Simulation summary

In<sub>7</sub>Sb<sub>2</sub> [P-31m, no. 162] | vdW-DF-C09 (remark: doubtful) | density of states within about 0.2 eV of the Fermi level 0.482 states/eV per atom
2H-WS2 [P63/mmc], +0.75% biaxial strain in the (0001) plane | r²SCAN+D3(BJ) | energy relative to the unstrained cell 1.875 meV/atom | mean in-plane stress, positive in tension 2.289 GPa
V2CdCl6 [C2/m] | rVV10 (remark: not the ground state) | mean electron effective mass 0.54 m_e
Sc5Co4Cu [P4/mmm] | PBEsol | bulk modulus 122 GPa
Au<sub>2</sub>ZnSnS<sub>3</sub>Te [Cm, no. 8] | PET-MAD-S 1.6 (machine-learned potential) | bulk modulus 45 GPa
ordered Rb<sub>2</sub>Se<sub>0.5</sub>Te<sub>0.5</sub> [P4/mmm, no. 123] | PET-MAD-S 1.6 (machine-learned potential) | elastic constant C44 5.40 GPa | Poisson's ratio (Hill average) 0.298 | longitudinal speed of sound in a polycrystal 2.611 km/s | transverse speed of sound in a polycrystal 1.401 km/s | elastic Debye temperature 128.9 K
Ag<sub>3</sub>AuAl [Cm, no. 8] | PBEsol | density 11.10 g/cm³ | mean distance to the nearest neighbour 2.672 Å | lattice constant a 9.713 Å | lattice constant b 3.059 Å | lattice constant c 7.032 Å | β of the conventional cell 128.3 °
InAl<sub>2</sub>N<sub>3</sub> [P3m1, no. 156], under uniaxial strain of +2% in the [0001] direction | r2SCAN | lowest optical phonon at the zone centre (negative if imaginary) 112.6 cm⁻¹ | mean lattice thermal conductivity at 300 K 79.79 W/(m K) | lattice thermal conductivity across the c axis at 300 K 97.91 W/(m K) | lattice thermal conductivity along the c axis at 300 K 43.54 W/(m K) | mean lattice thermal conductivity at 300 K with a single isotope of each element 80.26 W/(m K)
delta-Pd<sub>2</sub>Al<sub>3</sub> | optPBE-vdW | volume 16.4 Å³/atom
InTe [Fmm2, no. 42] | LDA | calculated smallest direct gap 0.217 eV; vs measured: InTe (I4/mcm): band gap 0.22 eV (polycrystal, optical absorption)
Cd<sub>2</sub>HgS<sub>2</sub>Te [Imm2, no. 44] | r2SCAN | formation energy -0.55 eV/atom
CaMg<sub>3</sub>AsSe<sub>2</sub>Cl [Immm, no. 71] | PBE0 | transverse speed of sound in a polycrystal 3.019 km/s | elastic Debye temperature 353.7 K